Simulation summary

| Formula | Symmetry | Method | Volume [Å^3/atom] | experiment |
|---|---|---|---|---|
| Au (gold) | I4/mmm | DFT-PBEsol | 17 | Au (Fm-3m): volume = 16.96 Å³/atom (diffraction) |